DFT results

Within r2SCAN, AuVO$_2$ [R$\bar{3}$m] (at 15 gigapascals) is found to have a calculated electronic band gap of 0.00 eV.

Within DD-r²SCANH, HfGe$_2$Si$_3$N$_8$ [Cc] is found to have a calculated electronic band gap of 5.29 eV.

SiCl$_2$F$_3$I [Cmce] (at 0.5 gigapascals) was studied in r²SCAN+D3(BJ), where its calculated electronic band gap equals 2.54 eV.

Ca$_3$MgO [Pm$\bar{3}$m] was studied in LDA, where its calculated electronic band gap equals 0.00 eV.

RbBaRhF6 [F-43m] was studied in GW (G0W0@r²SCAN), where its calculated electronic band gap equals 6.16 eV.

Within r2SCAN, Na$_2$TiN$_2$ [P$\bar{3}$m1] is found to have a calculated electronic band gap of 0.00 eV.

hexagonal niobium diboride ([1$\bar{1}$00]–[11$\bar{2}$0] shear strain: +4.5%) was studied in LDA, where its calculated electronic band gap equals 0.00 eV. Measurements on unstrained NbB2 (AlB2 type, P6/mmm) find a band gap of 0 eV (a metal, no gap).

Within r2SCAN, B2Br3I3 [Pm] (at 8 GPa) is found to have a calculated electronic band gap of 2.45 eV.

C$_{10}$H$_{22}$Cl$_4$Se$_2$Sn [C2/c] (at 2 gigapascals) was studied in r²SCANh, where its calculated electronic band gap equals 3.96 eV.

LiCuAl2Se2S2 [C2] was studied in M11, where its calculated electronic band gap equals 7.99 eV.

Cs2InBiBr6 [Fm-3m] (+1% biaxial strain in the (001) plane) was studied in B3LYP, where its calculated electronic band gap equals 1.93 eV.

Within LDA+U, C12H14MnN4O14 [P-1] (at 1 GPa) is found to have a calculated electronic band gap of 0.27 eV.

C14 TiCr2 [P63/mmc] (-1% biaxial strain in the (0001) plane) was studied in HSE06, where its calculated electronic band gap equals 0.00 eV.

Within GFN1-xTB (tight binding), Ge$_{13}$SiC$_2$ [Cm] (uniaxial strain ∥ [001]: -3%, transverse dimensions constant) is found to have a calculated electronic band gap of 0.00 eV.

Within PBEsol+DMFT, NiAl (nickel monoaluminide) [P2$_1$3] is found to have a calculated electronic band gap of 0.00 eV. In the lab, NiAl (CsCl structure, Pm-3m) shows a band gap of 0 eV (metallic, no gap).

Within HSE06, Ag$_2$AlBO$_4$ [I$\bar{4}$] is found to have a calculated electronic band gap of 2.49 eV.

Within vdW-DF-C09, Y$_3$Ni [Cmcm] is found to have a calculated electronic band gap of 0.00 eV. In the lab, Y3Ni (Pnma) shows a band gap of 0 eV (metallic, no gap).

Within PBEsol+SOC, GdPdSn [P$\bar{6}$2m] is found to have a calculated electronic band gap of 0.00 eV.

Within PBEsol+D3, CdZnSe$_2$ [P3m1] (biaxially strained by -3.6% in the (0001) plane) is found to have a calculated electronic band gap of 0.72 eV. When unstrained CdZnSe2 (alloy, F-43m) is measured, the band gap is 2.1 eV (experimental value quoted from Adachi's 2009 compilation).

Within MN12-SX, C$_3$H$_9$ClPb [P2$_1$/m] (at 4 gigapascals) is found to have a calculated electronic band gap of 5.05 eV.

Nb$_2$NiPt [P2/m] was studied in LDA, where its calculated electronic band gap equals 0.00 eV.

Within B3LYP, BaGe$_3$Te$_4$ [Pm] (biaxially strained by +1.5% in the (100) plane) is found to have a calculated electronic band gap of 1.43 eV.

K$_2$LiScBr$_6$ [P4/mbm] was studied in HSE06, where its calculated electronic band gap equals 2.45 eV.

Within PBEsol, kesterite CZGeS is found to have a calculated electronic band gap of 0.65 eV. In experiments on Cu2ZnGeS4 (I-4), the band gap is 1.85 eV (kesterite, direct).